r²SCAN0 predicts that D022 TaPd3 (space group I4/mmm) has a formation energy per atom of -0.6 eV/atom. Experiment gives it a formation enthalpy of -144.4 kJ/mol (direct synthesis calorimetry at 1473 K). BEEF-vdW predicts that SrHI3O9 (space group P21/c) has a calculated direct band gap of 3.36 eV. B3LYP gives strontianite (SrCO₃) (space group Pnma) a shear modulus (isotropic average) of 30.1 GPa, an isotropic modulus of elasticity E of 77.2 GPa, a ν (polycrystalline) of 0.281, a C11 of 75.3 GPa, a C12 of 30.0 GPa and a C13 of 37.9 GPa. As measured, SrCO3 (Pnma) has a shear modulus of 31 GPa (Brillouin scattering). DFT-r2SCAN predicts that Zn2SiO4 (space group R-3) has a V/N of 12 Å³ per atom. Experimentally, it has a volume of 12.52 Å³/atom (diffraction). r²SCAN+D4 gives cubic Laves phase HfCo₂ a μ_spin(Hf) of 0.27 μ_B and a μ_spin(Co) of 1.33 μ_B. OFR2 gives bowieite (Rh₂S₃) a calculated direct band gap of 0.35 eV. Measurements on it find a band gap of 0.8 eV (300 K, thermal activation). MS2 gives cubic Hf₃N₄ (space group I4̄3d) a calculated band-gap energy of 1.2 eV. When Hf3N4 (I-43d) is measured, the band gap is 1.8 eV (at an unstated temperature, by x-ray absorption and emission). vdW-DF2, Reuss's bound, as under hydrostatic pressure predicts that Cs₂W₃O₉(TeO₃) (space group P6₃) has a bulk modulus B_0 of 44 GPa. rVV10 predicts that alpha-TiPt has a V/N of 16 Å³ per atom. Measurements on TiPt (Pm-3m) find a volume of 16.26 Å³/atom (diffraction). DFT-r2SCAN gives gamma-CuI (space group F-43m) a formation energy per atom of -0.2 eV/atom. As measured, it has a formation enthalpy of -67.8 kJ/mol (298.15 K). vdW-DF-cx predicts that skutterudite CoAs₃ (space group Im3̄) has a V/N of 17 Å³ per atom. Experimentally, CoAs3 (Im-3) has a volume of 17.20 Å³/atom (diffraction). PBE0 gives 3C-SiC a static dielectric constant ε_0 of 9. As measured, it has a static permittivity of 9.7 (3C, 300 K). DFT (LDA) predicts that NaOsO3 (space group Pnma) has a μ_spin(Os) of 0.00 μ_B. When it is measured, the ordered moment is 1 μB (perovskite, for Os). revPBE+D3 gives MgZn2-type GdRu₂ a formation energy per atom of -0.3 eV/atom. When it is measured, the formation enthalpy is -65.1 kJ/mol, or -0.2249 eV/atom (powder, direct synthesis calorimetry). r²SCAN-L predicts that Cs3Bi2Br9 (space group P-3m1) has a formation energy per atom of -1.4 eV/atom. r²SCANh gives dolomite CaMg(CO₃)₂ (space group R3̄) (remark: of the electrons alone, at long wavelengths) a RI of 1.61 and a birefringence of 0.163. Experimentally, it has a refractive index of 1.6 (dolomite, powder, at 589 nm, average over orientations) and a size of the birefringence of 0.185 (dolomite, at 589 nm). B3LYP gives MgAl₂O₄ spinel a high-frequency dielectric constant of 2.84. Measurements on it find an electronic permittivity of 3 (square of refractive index). SCAN gives Ti3AlC2 (space group P63/mmc) (remark: without LO-TO splitting) a top zone-centre optical mode of 677 1/cm. In experiments on Ti3AlC2 (P63/mmc), the highest zone-centre phonon is 663.2 cm⁻¹ (Raman scattering). DFT-HSE06 gives Ni2MnGa (space group Fm-3m) a μ_spin(Ni) of 1.00 μ_B and a μ_spin(Mn) of 4.05 μ_B. Experiment gives Ni2MnGa (Fm-3m) an ordered moment of 0.24 μB (L2_1, for Ni, extrapolated to 0 K, polarised neutron scattering) and an ordered moment of 2.74 μB (L2_1, for Mn, extrapolated to 0 K, polarised neutron scattering). HISS predicts that Pb₄(BO₃)₂(SO₄) (space group P2₁/c) (on the r2SCAN structure) has a calculated direct band gap of 4.92 eV. Experimentally, Pb4(BO3)2(SO4) (P21/c) has a band gap of 4.03 eV (monoclinic). DFT-r2SCAN predicts that szomolnokite (FeSO₄·H₂O) has a bulk modulus B_0 of 51 GPa. Experimentally, it has a bulk modulus of 45.2 GPa (high-pressure XRD). r²SCAN+D4 gives K₂EuSiSe₅ (space group P2₁/c) a calculated direct band gap of 0.45 eV. When it is measured, the band gap is 2.0 eV (monoclinic). HISS gives pyrite-type NiS₂ (on the r2SCAN structure) a calculated direct band gap of 3.28 eV. revPBE gives orthorhombic Sb₂S₃ (remark: it relaxed far from the starting structure; without LO-TO splitting) a top zone-centre optical mode of 343 1/cm. PET-OMat (a learned potential that was trained on PBE), at its own relaxed structure and not DFT's gives ErAu (space group Pm-3m) a formation energy per atom of -0.9 eV/atom. r²SCAN+D4 predicts that LiAlSi₂O₆ (space group C2/c) has a unit cell dimension a of 9.467 angstrom, a unit-cell parameter b of 8.362 angstrom, a lattice constant c of 5.209 angstrom and a β of 110.37 deg. As measured, LiAlSi2O6 (C2/c) has a = 5.22, b = 8.395, c = 9.099 Å (monoclinic pyroxene (alpha-spodumene), single crystal, 294 K, I2/a setting, single-crystal X-ray diffraction, on the paper's own axes). PBE+D3 predicts that Ni₂SiO₄ (space group Fd3̄m) (remark: D3 may have made this false) has a C33 of 348 GPa, a C44 of 85.2 GPa and a C66 of 85.2 GPa. Experimentally, it has a C44 of 106 GPa (single crystal, 293 K, Brillouin spectroscopy). HSE06+D3 gives Ni3TeO6 (space group R3) (remark: D3 may have made this false) a unit cell dimension a of 5.076 angstrom and a lattice constant c of 13.680 angstrom. Experimentally, Ni3TeO6 (R3) has a = 5.103, c = 13.755 Å (diffraction). r²SCAN0 gives hcp Tb (remark: 4f moments left out) a μ_spin(Tb) of 0.44 μ_B. As measured, it has an ordered moment of 9.5 μB (hcp, for Tb, neutron diffraction). HSE06+D3 predicts that marcasite-type FeSe₂ has a calculated band-gap energy of 1.9 eV. Experiment gives it a band gap of 0.9 eV. revTPSS gives tetragonal CsPb₂Br₅ (space group I4/mcm) a shear modulus (isotropic average) of 8.40 GPa, an isotropic modulus of elasticity E of 20.7 GPa, a ν (polycrystalline) of 0.233, a C11 of 32.3 GPa, a C12 of 16.3 GPa and a C13 of 6.4 GPa. r²SCAN+rVV10 predicts that graphite (C) (space group P6₃/mmc) has a V/N of 9 Å³ per atom. Measurements on it find a volume of 8.82 Å³/atom (diffraction).